DFT results

Task: estimate the DFT-r2SCAN result for Li3VO4 (space group C2/m).
Answer: enthalpy of formation -2.45 eV atom⁻¹

Q: What does DFT-r2SCAN give for CaAlF6 (space group Fm-3m)?
A: The enthalpy of formation is -3.41 eV atom⁻¹.

Q: What does MACE-MPA-0 (machine-learned potential) give for beryllium peroxide (space group Pa-3, No. 205)?
A: The enthalpy of formation is -1.34 eV atom⁻¹.

Q: What does DFT-PBEsol give for MgY2Zn2Cd2 (space group P1, No. 1)?
A: The enthalpy of formation is -0.31 eV atom⁻¹.

Q: What does DFT-PBEsol give for Ba2CdS3 (space group Pnma, No. 62)?
A: The enthalpy of formation is -1.68 eV atom⁻¹.

Q: What does r2SCAN+rVV10 give for C28H24N2O4S4 (space group P-1, No. 2)?
A: The enthalpy of formation is -0.17 eV atom⁻¹.

Q: What does r2SCAN+D3(BJ)-ATM give for perfluoronaphthalene (C10F8)?
A: The enthalpy of formation is -0.86 eV atom⁻¹.

Task: estimate the SCAN+rVV10 result for TiRuFeAl (space group F-43m, No. 216).
Answer: enthalpy of formation -0.66 eV atom⁻¹

Q: What does PBE+U give for SrCu3V4O12 (space group C2/m, No. 12)?
A: The enthalpy of formation is -2.09 eV atom⁻¹.

Q: What does PET-MAD-S 1.6 (machine-learned potential) give for SrPbH6 (space group R-3, No. 148)?
A: The enthalpy of formation is 0.21 eV atom⁻¹.

Q: What does DFT-PBEsol give for Ni3AuCu2Sn2 (space group Amm2)?
A: The enthalpy of formation is -0.10 eV atom⁻¹.

Q: What does DFT-r2SCAN give for TaNbPd3 (space group P4mm, No. 99)?
A: The enthalpy of formation is -0.38 eV atom⁻¹.

Q: What does DFT-PBEsol give for VCu2 (space group Immm, No. 71)?
A: The enthalpy of formation is 0.12 eV atom⁻¹.

Task: estimate the DFT-r2SCAN result for CoPt3Fe12 (space group P4/mmm, No. 123) (remark: doubtful: it includes the strain energy of another functional's geometry).
Answer: enthalpy of formation -0.16 eV atom⁻¹

Task: estimate the PET-OMat-S (machine-learned potential) result for CuAl6Sb2 (space group P-62m, No. 189).
Answer: enthalpy of formation 0.10 eV atom⁻¹

Task: estimate the DFT-r2SCAN result for Rh5CuAl6 (space group Cmmm, No. 65).
Answer: enthalpy of formation -0.99 eV atom⁻¹

Task: estimate the PET-OMat-S (machine-learned potential) result for lanthanum antimonide (space group P6_3/mmc, No. 194).
Answer: enthalpy of formation -1.03 eV atom⁻¹
Experiment gives LaSb (Fm-3m) a formation enthalpy of -261.1 kJ/mol (300 K, direct-reaction isoperibol calorimetry).

Task: estimate the DFT-PBEsol result for AgCuCl6 (space group R-3).
Answer: enthalpy of formation -0.25 eV atom⁻¹

Q: What does PET-MAD-S 1.6 (machine-learned potential) give for Sr5Ag (space group P4/mmm, No. 123)?
A: The enthalpy of formation is -0.07 eV atom⁻¹.

Q: What does DFT (LDA) give for Li2TiBr6 (space group P-31m, No. 162) (remark: doubtful: it includes the strain energy of another functional's geometry)?
A: The enthalpy of formation is -1.65 eV atom⁻¹.

Task: estimate the PET-OMAD-S (machine-learned potential) result for Mo3SiC (space group Cmcm).
Answer: enthalpy of formation -0.29 eV atom⁻¹

Task: estimate the DFT-HSE06 result for FeCu3Ni3 (space group I4mm, No. 107) (remark: doubtful: it relaxed to a cell whose proportions differ from the given one's by over 8%).
Answer: enthalpy of formation 0.02 eV atom⁻¹

Task: estimate the MS2 result for ThRhAs (space group P-43m, No. 215).
Answer: enthalpy of formation -0.47 eV atom⁻¹

Task: estimate the DFT-r2SCAN result for MgMoS4 (space group P2/c, No. 13).
Answer: enthalpy of formation -0.73 eV atom⁻¹